Computed values

Q: What does DFT-r2SCAN give for Mg2Na2SbP (space group Cm, monoclinic)?
A: The directional harmonic mean hole mass ⟨1/mh*⟩⁻¹ is 0.411 mₑ and the ΔE_mix vs. P63mc NaMgP and P63mc NaMgSb is 17.94 meV/atom.

Q: What does DFT-PBE give for a neutral missing Pb atom in NbAlPb2O6 (space group P4/mmm, tetragonal) (30-atom cell, from the pure elements) (remark: doubtful: it includes the strain energy of another functional's geometry)?
A: The defect formation energy is 3.71 eV.

Q: What does DFT-r2SCAN give for a neutral Li vacancy in rock-salt LiBr (space group Fm-3m) (54-atom cell)?
A: The average outward movement of the atoms coordinating the defect site is 0.066 Å and the largest displacement magnitude among host-lattice atoms is 0.078 Å.

Task: estimate the r²SCAN+rVV10 result for ZrHf3C4 (space group Pmmm, orthorhombic).
Answer: D(E) averaged from about 0.4 eV below to about 0.4 eV above EF 0.126 states/eV per atom

Task: estimate the DFT-HSE06 result for a TiO2-II(100) slab (9.1 Å film).
Answer: calculated lowest direct bandgap 3.954 eV
Experiment gives bulk TiO2 (anatase, I41/amd) a smallest direct gap of 3.5 eV.

Task: estimate the DFT-PBEsol result for ScVB2 (space group Pmn21).
Answer: heat of formation -0.61 eV atom⁻¹

Task: estimate the DFT-PBEsol result for a neutral As interstitial in In3As2Sb (space group I-4m2, tetragonal) (30-atom cell).
Answer: largest displacement magnitude among host-lattice atoms 0.945 Å

Q: What does PET-MAD-S 1.6 (machine-learned potential) give for a Mo3W2(100) slab (space group C2/m, monoclinic) (12.8 Å film)?
A: The surface formation energy is 3.28 J/m^2.

Task: estimate the DFT-PBEsol result for a neutral Ge interstitial in Ba5Ge3 (space group P4/ncc, tetragonal) (32-atom cell, Ba-rich).
Answer: defect formation energy 1.52 eV

Task: estimate the DFT-r2SCAN result for a sheet of PtZrP2F2 (space group Pm, monoclinic) (2 layers).
Answer: calculated E_gap 0.00 eV

Task: estimate the DFT (LDA) result for a neutral missing F atom in alpha-AlF3 (32-atom cell).
Answer: calculated largest energy gap near the Fermi level 5.000 eV and calculated gap between the highest occupied and lowest unoccupied levels 0.706 eV
Experiment gives undoped AlF3 (R-3c) a band gap of 11.0 eV (approximate value).

Q: What does DFT-PBE give for CaMn5S6 (space group C2/m) (remark: not the ground state)?
A: The lattice parameter a is 12.27 Å, the b is 3.708 Å, the c lattice constant is 10.58 Å, the density is 3.873 g cm⁻³, the average nearest-neighbor distance is 2.571 Å and the lattice parameter β (conventional cell) is 115.3 °.

Q: What does DFT-r2SCAN give for SnMoO5 (space group Pmc21) (remark: doubtful)?
A: The b is 12.02 Å.

Task: estimate the DFT-PBEsol result for a (110) film of Sn (about 10 Å thick).
Answer: work function 4.26 eV

Task: estimate the DFT (LDA) result for a Ni-on-Si substitution in tetragonal WSi2 (space group I4/mmm, tetragonal) (under -3.6% of biaxial strain in the (001) plane, 25% Ni).
Answer: D(E) averaged from about 0.4 eV below to about 0.4 eV above EF 0.789 states/eV per atom

Task: estimate the MACE-MPA-0 (machine-learned potential) result for a neutral Ga-on-Sb antisite (site 2 of 2) in Ga5As3Sb2 (space group Cm) (30-atom cell, from the pure elements).
Answer: defect formation energy 0.66 eV

Q: What does SevenNet-l3i5 (machine-learned potential) give for the (100) surface of CaAgCoAs2 (space group I-4m2) (4.1 Å film)?
A: The surface formation energy is 0.51 J/m^2.

Q: What does WC give for a sheet of TaSe2 (space group P63/mmc, hexagonal) (3 layers)?
A: The electronic density of states at the Fermi level N(EF) is 0.917 states/eV per atom.

Task: estimate the SevenNet-l3i5 (machine-learned potential) result for NiCo3Fe8Mn4 (space group I4mm, tetragonal) (remark: doubtful: it relaxed to a cell whose proportions differ from the given one's by over 8%).
Answer: mean atomic volume 11.1 A^3/atom

Task: estimate the DFT-PBEsol result for a TiGe2O6(001) slab (space group C2, monoclinic) (17.3 Å film).
Answer: ionization potential (IP) 8.22 eV

Q: What does DFT-PBEsol give for an Al6NbTa(010) slab (space group C2/m, monoclinic) (9.6 Å film)?
A: The work function is 4.43 eV.

Q: What does RPBE give for a rock-salt ScSb(001) slab (space group Fm-3m, cubic) (8.8 Å film)?
A: The work function is 4.01 eV.

Q: What does DFT (LDA) give for 3R-NbSe2 (space group R3m, rhombohedral)?
A: The D(E) averaged from about 0.2 eV below to about 0.2 eV above EF is 0.853 states/eV per atom and the mean carrier speed at the Fermi energy is 2.703 10⁵ m/s.

Task: estimate the PBE+D3(BJ) result for a sheet of ZrHf3SSe7 (space group Cm, monoclinic) (2 layers).
Answer: average nearest-neighbor distance 2.639 Å, thickness excluding van der Waals radii 9.278 Å and avg. interlayer spacing 6.067 Å

Q: What does rev-vdW-DF2 give for Fe substituting for Pt (site 2 of 3) in Pt3SeS5 (space group P3m1) (8.33% Fe)?
A: The D(E) averaged from about 0.4 eV below to about 0.4 eV above EF is 0.210 states/eV per atom, the electron spin polarization in an energy window around EF is -26.91 %, the net μ_spin per cell is 1.241 Bohr magnetons and the largest single-site spin moment (m_max) is 1.119 Bohr magnetons.

Q: What does DFT-PBE give for Mn3O4 (space group I41/amd, tetragonal) (remark: not the ground state)?
A: The largest single-site spin moment (m_max) is 3.874 Bohr magnetons.
Experiment gives it an ordered moment of 3.64 μB (hausmannite, for Mn, 4.7 K, octahedral B site).

Task: estimate the PW91 result for a neutral missing Mo atom (site 2 of 2) in Mo3TiN4 (space group P-6m2, hexagonal) (32-atom cell).
Answer: D(E) averaged from about 0.4 eV below to about 0.4 eV above EF 0.425 states/eV per atom

Task: estimate the rev-vdW-DF2 result for an I-on-Se substitution (next to 3 Sc) in Sc2Pb2Se5 (space group P-3m1, trigonal) (1 in 20).
Answer: lattice parameter a 4.017 Å, c lattice constant 17.19 Å, mean dopant–neighbour distance over the 3 closest atoms 2.955 Å and change in average atomic volume 0.934 %

Task: estimate the PBE+D2 result for a (110) film of InAs (about 13 Å thick, with N for the outermost As).
Answer: work function 4.55 eV

Task: estimate the DFT-PBE result for a PtFeSi2(001) slab (space group P21, monoclinic) (4.7 Å film) (remark: doubtful: the gap is so narrow that the bands may be crossed or inverted).
Answer: calculated E_gap 0.03 eV

Q: What does PET-OMat-S (machine-learned potential) give for FeB-type TiSi (space group Pnma)?
A: The heat of formation is -0.77 eV atom⁻¹.
Experiment gives it a formation enthalpy of -143 kJ/mol (mass spectrometry).

Q: What does WC give for Sn2KRbO3 (space group R-3m, rhombohedral)?
A: The me* is 0.27 mₑ.